Calculated properties

| Formula | Space group | Functional | Remark | Result | lab value |
|---|---|---|---|---|---|
| tetragonal Cs₂MnF₄ | I4/mmm, tetragonal | r2SCANh | - | maximum magnetic moment on an individual atom 4.22 μ_B; net magnetization 0.00 T; min(E_non-FM) − EFM -22 meV per magnetic atom | - |
| SrCrHO2 | P3121 | DFT-PBE | - | maximum magnetic moment on an individual atom 2.06 μ_B; net magnetization 0.00 T; min(E_non-FM) − EFM -166 meV per magnetic atom | - |
| hexagonal Ra₃BaCo₄O₁₂ | P-6m2, hexagonal | r2SCAN+U | the magnetic order is undecided | maximum magnetic moment on an individual atom 0.98 μ_B; net magnetization 0.00 T; min(E_non-FM) − EFM 0.0 meV per magnetic atom | - |
| orthorhombic CsTiF₄ | Cmmm, orthorhombic | DFT-r2SCAN | the magnetic order is undecided | maximum magnetic moment on an individual atom 0.93 μ_B; net magnetization 0.00 T | - |
| tetragonal CeB₂C₂ | P4/mbm, tetragonal | DFT-r2SCAN | - | maximum magnetic moment on an individual atom 0.80 μ_B; net magnetization 0.00 T; absolute spin polarisation at the Fermi level 0.0 % | ordered moment 1.5 μB (for Ce, 4.7 K, neutron powder diffraction) |
| monoclinic Y₈Fe₂As₉ | C2/m, monoclinic | DFT-PBE | - | maximum magnetic moment on an individual atom 2.41 μ_B; net magnetization 0.00 T; absolute spin polarisation at the Fermi level 0.0 %; min(E_non-FM) − EFM -97 meV per magnetic atom | - |
| monoclinic Li₅Fe₄O₉ | C2/m, monoclinic | r2SCAN+U | - | maximum magnetic moment on an individual atom 3.97 μ_B; net magnetization 0.00 T; absolute spin polarisation at the Fermi level 0.0 %; min(E_non-FM) − EFM -38 meV per magnetic atom | - |
| monoclinic NbMoCl₆ | C2, monoclinic | r2SCAN+U+rVV10 | the magnetic order is undecided | maximum magnetic moment on an individual atom 2.04 μ_B; net magnetization 0.06 T | - |
| monoclinic Cu₂ZnPdO₄ | C2/c, monoclinic | DFT-r2SCAN | - | maximum magnetic moment on an individual atom 0.58 μ_B; net magnetization 0.00 T; min(E_non-FM) − EFM -24.3 meV per magnetic atom | - |
| rhombohedral MnGeF₆ | R-3, rhombohedral | r2SCAN+U | - | maximum magnetic moment on an individual atom 4.29 μ_B; net magnetization 0.00 T; min(E_non-FM) − EFM -2 meV per magnetic atom | - |
| monoclinic Li₂NiMnO₄ | P2/c, monoclinic | r2SCAN+U | - | maximum magnetic moment on an individual atom 2.74 μ_B; net magnetization 0.00 T; min(E_non-FM) − EFM -1.2 meV per magnetic atom | - |
| monoclinic CoRh₉ | C2/m, monoclinic | DFT-r2SCAN | - | maximum magnetic moment on an individual atom 2.20 μ_B; net magnetization 0.00 T; absolute spin polarisation at the Fermi level 0.0 %; min(E_non-FM) − EFM -27 meV per magnetic atom | - |
| orthorhombic Ag₂PbCu₂Pd₂O₈ | Fmmm, orthorhombic | DFT-r2SCAN | the magnetic order is undecided | maximum magnetic moment on an individual atom 0.49 μ_B; net magnetization 0.04 T; absolute spin polarisation at the Fermi level 23 %; min(E_non-FM) − EFM -1.3 meV per magnetic atom | - |
| Ba2NiOsO6 | Fm-3m | DFT-r2SCAN | - | maximum magnetic moment on an individual atom 1.71 μ_B; net magnetization 0.36 T; absolute spin polarisation at the Fermi level 100 % | ordered moment 2.13 μB (for Ni, 5 K, neutron powder diffraction in 45 kOe); Ba2NiOsO6 (P-3m1): saturation moment per atom 0.071 μB (powder, 5 K, SQUID isothermal magnetization) |
| TlCrS2 | R-3m | r2SCAN+rVV10 | the magnetic order is undecided | maximum magnetic moment on an individual atom 2.82 μ_B; net magnetization 0.43 T; absolute spin polarisation at the Fermi level 84 %; min(E_non-FM) − EFM 2 meV per magnetic atom | TlCrS2 (phase not stated): saturation moment per atom 0.497 μB (powder, 3 K) |
| tetragonal Ba₂CuSi₂O₇ | P-42₁m, tetragonal | DFT-r2SCAN | the magnetic order is undecided | maximum magnetic moment on an individual atom 0.68 μ_B; net magnetization 0.00 T; min(E_non-FM) − EFM -6 meV per magnetic atom | - |
| tetragonal MnTlAs | P4/nmm, tetragonal | DFT-PBE | - | maximum magnetic moment on an individual atom 3.27 μ_B; net magnetization 0.00 T; absolute spin polarisation at the Fermi level 0.0 %; min(E_non-FM) − EFM -211 meV per magnetic atom | - |
| orthorhombic CaCu₂O₃ | Pmmn, orthorhombic | DFT-r2SCAN | - | maximum magnetic moment on an individual atom 0.51 μ_B; net magnetization 0.00 T; min(E_non-FM) − EFM -103 meV per magnetic atom | ordered moment 0.2 μB (for Cu) |
| rhombohedral Cr₂S₃ | R-3c, rhombohedral | DFT-r2SCAN | - | maximum magnetic moment on an individual atom 2.79 μ_B; net magnetization 0.82 T; min(E_non-FM) − EFM 24 meV per magnetic atom | Cr2S3 (hexagonal): ordered moment 2.1 μB (for Cr, neutron diffraction) |
| tetragonal Cu₃MnFeS₄ | I-42m, tetragonal | DFT-r2SCAN | - | maximum magnetic moment on an individual atom 4.05 μ_B; net magnetization 0.00 T; min(E_non-FM) − EFM -232 meV per magnetic atom | - |
| cubic Cr₃Pt | Pm-3n, cubic | DFT-PBE | - | maximum magnetic moment on an individual atom 1.69 μ_B; net magnetization 0.00 T; absolute spin polarisation at the Fermi level 0.0 %; min(E_non-FM) − EFM -78 meV per magnetic atom | - |
| orthorhombic VCr₂Si₆ | C222, orthorhombic | DFT-r2SCAN | - | maximum magnetic moment on an individual atom 0.44 μ_B; net magnetization 0.11 T; absolute spin polarisation at the Fermi level 81 %; min(E_non-FM) − EFM 4 meV per magnetic atom | - |
| hexagonal TiAuIn | P-62m, hexagonal | DFT-r2SCAN | the magnetic order is undecided | maximum magnetic moment on an individual atom 1.01 μ_B; net magnetization 0.25 T; absolute spin polarisation at the Fermi level 77 %; min(E_non-FM) − EFM 3 meV per magnetic atom | - |
| hexagonal ScMn₆Ge₆ | P6/mmm, hexagonal | DFT-r2SCAN | - | maximum magnetic moment on an individual atom 2.42 μ_B; net magnetization 0.00 T; absolute spin polarisation at the Fermi level 0.0 %; min(E_non-FM) − EFM -14.9 meV per magnetic atom | ordered moment 1.94 μB (for Mn, 300 K, neutron powder diffraction) |
| MnSb | F-43m | DFT-r2SCAN | - | maximum magnetic moment on an individual atom 4.12 μ_B; net magnetization 0.78 T; absolute spin polarisation at the Fermi level 100 %; min(E_non-FM) − EFM 71 meV per magnetic atom | MnSb (P63/mmc): ordered moment 3.3 μB (powder, for Mn, 293 K, form factor extrapolated to H = 0, neutron diffraction); MnSb (hexagonal, P63/mmc): saturation magnetisation 0.892 T |
| monoclinic CoTi₄S₈ | C2/m, monoclinic | DFT-r2SCAN | - | maximum magnetic moment on an individual atom 1.82 μ_B; net magnetization 0.08 T; absolute spin polarisation at the Fermi level 28 %; min(E_non-FM) − EFM 7 meV per magnetic atom | - |
| cubic ScVCrSn | F-43m, cubic | r2SCAN+rVV10 | - | maximum magnetic moment on an individual atom 3.60 μ_B; net magnetization 0.00 T; min(E_non-FM) − EFM -572.7 meV per magnetic atom | - |
| hexagonal YCo₃Zn₂ | P6/mmm, hexagonal | DFT-r2SCAN | - | maximum magnetic moment on an individual atom 1.68 μ_B; net magnetization 0.54 T; absolute spin polarisation at the Fermi level 3 %; min(E_non-FM) − EFM 38 meV per magnetic atom | - |
| hexagonal U₅IrTe₃ | P6₃/mcm, hexagonal | DFT-PBE | - | maximum magnetic moment on an individual atom 2.39 μ_B; net magnetization 0.38 T; absolute spin polarisation at the Fermi level 43 %; min(E_non-FM) − EFM -1 meV per magnetic atom | - |
| FeAlRh2O6 | P-6m2 | r2SCAN+U | - | maximum magnetic moment on an individual atom 3.66 μ_B; net magnetization 0.00 T; min(E_non-FM) − EFM -296 meV per magnetic atom | - |
| GdC6 | P6/mmm | DFT-r2SCAN | - | maximum magnetic moment on an individual atom 7.08 μ_B; net magnetization 0.00 T; absolute spin polarisation at the Fermi level 0.0 %; min(E_non-FM) − EFM -31 meV per magnetic atom | - |
| monoclinic U₃Sb₂As₃ | P2₁/m, monoclinic | r2SCAN+rVV10 | - | maximum magnetic moment on an individual atom 2.27 μ_B; net magnetization 0.17 T; absolute spin polarisation at the Fermi level 42 %; min(E_non-FM) − EFM -13 meV per magnetic atom | - |